Benchmark for GdFeSb3 (Pbcm)

Volume: calculated: r2SCAN meta-GGA 24.06 Å³/atom | experiment: 23.07 Å³/atom (298 K, diffraction)